First-principles data

formula  symmetry  system  functional  remark  bulk modulus [GPa]  experimental value
monoclinic Y₂ScGaN₄  P2/m  -  PET-MAD-S 1.6 (machine-learned potential)  -  171  -
rocksalt scandium arsenide  Fm3̄m  -  BLYP  -  78  -
cubic TiCo  Pm3̄m  -  PET-OMat-S (machine-learned potential)  not the ground state  146  bulk modulus = 154 GPa
HfTi4N5  I4/m  -  PET-OMat-S (machine-learned potential)  -  264  -
CdI2-type vanadium dichloride  -  -  PET-OMat-S+D3(BJ) (machine-learned potential)  not the ground state  19  bulk modulus = 22.5 GPa
cubic gallium antimonide  -  at the lattice parameters of GaBi  PBEsol  -  30  unstrained GaSb (F-43m): bulk modulus = 57.92 GPa
monoclinic Ti₄MoAl₃  Cm  -  PET-OMAD-S (machine-learned potential)  -  121  -
La2NbVO8  I-4  -  SevenNet-0 (machine-learned potential)  -  112  -
BaIn2P2  P63/mmc  -  PET-MAD-S 1.6 (machine-learned potential)  -  52  -
trigonal antimony triiodide  P3̄1m  -  LDA  -  13  -
trigonal MgCd₃O₄  P3m1  -  PBE  -  95  -
rhombohedral CdZn₄S₅  R3m  -  PBEsol  -  88  -
RuCoNiSi6  I4mm  -  PET-OMat-S (machine-learned potential)  -  149  -
hexagonal Co₃NiCu₃Hg  P6̄m2  -  PET-OMat-S (machine-learned potential)  -  149  -
orthorhombic CdHg₄Se₅  Imm2  -  PBEsol  -  52  -
tetragonal MnCoPt₆  P4/mmm  -  PET-OMat-S (machine-learned potential)  -  202  -